1. orthorhombic perovskite lanthanum gallate: BEEF-vdW C33 271 GPa, C44 86.8 GPa, C66 95.3 GPa
2. C15 GdPt2: PBE0 volume per atom 18.9 Å^3/atom [expt.: volume = 18.54 Å³/atom (diffraction)]